Simulation summary

crystal & symmetry & system & functional & remark & result & measured \\
\hline
CrZnAl2 & I4/mmm & - & r2SCAN & - & bulk modulus 93 GPa & - \\
VP2O7 & P21 & - & r2SCAN+rVV10 & - & ΔH$_f$ -2.46 eV atom⁻¹ & - \\
Cu$_3$NbSe$_4$ & I$\bar{4}$2m & - & HSE06 & - & calculated band-gap energy 0.99 eV & Cu3NbSe4 (P-43m): band gap 2.13 eV (optical) \\
CsIr$_2$GeSb & I4mm & - & r2SCAN & - & density 8.86 g/cm3; decomposition energy ΔE$_d$ (compound minus competing phases) -17 meV atom⁻¹; atomisation energy per atom 4.67 eV atom⁻¹; N(E$_F$) 0.21 per eV per atom & - \\
Rb$_2$PtBr$_4$ & P4/mmm & - & r2SCAN+rVV10 & - & modulus of rigidity 8 GPa; modulus of elasticity 20 GPa & - \\
Rb2AuInI6 & P1 & - & r2SCAN+rVV10 & - & net magnetic moment μ 0.00 Bohr magnetons per atom & - \\
Y$_2$Te$_3$ & R$\bar{3}$m & compare: structure & RPBE & - & volume calculated with the RPBE functional 43.18 Å³/atom; RPBE enthalpy of formation ΔH$_f$ at 0 K -1.402 eV atom⁻¹ & - \\
NdHg & Pm-3m & - & r2SCAN & - & ΔH$_f$ -0.57 eV atom⁻¹ & - \\
GdTeCl & Pmmn & - & r2SCAN+rVV10 & - & net magnetic moment μ 0.00 Bohr magnetons per atom & - \\
AlB2-type TaB2 & P6/mmm & compare: mixture & PBEsol against the same mixture & - & PBEsol decomposition energy ΔE$_{decomp}$ (compound minus competing-phase mixture) 33 meV atom⁻¹ & - \\
Ca$_3$Sm$_2$Tc$_3$O$_{12}$ & P$\bar{1}$ & - & HSE06 & 4f moments left out & net magnetic moment μ 0.15 Bohr magnetons per atom & - \\
Cu$_2$HgI$_4$ & I$\bar{4}$2m & gap: HSE06, wavelength: 1550, thickness: 500 & r2SCAN+rVV10 with independent particles and HSE06's gap, at 1550 nm & - & real part of the refractive index at 1550 nm (provided the direct gap exceeds the photon energy) 2.47; birefringence at 1550 nm (if below the direct band gap) 0.012 & - \\
Li$_4$Fe$_3$TiO$_8$ & C2/m & - & r2SCAN+U & - & cell volume per atom 9.2 Å³/atom & - \\
MoP2O7 & Pa-3 & - & a test of r2SCAN+U's magnetic order (no splitting calculated) & - & mean altermagnetic spin-splitting energy calculated with the HSE06 hybrid functional 0.000 eV & - \\
Cs$_2$InAlH$_6$ & Cmcm & - & r2SCAN & - & net magnetic moment μ 0.00 Bohr magnetons per atom & - \\
Y$_3$CrO$_6$ & R3 & - & r2SCAN+U & - & cell volume per atom 13.1 Å³/atom & - \\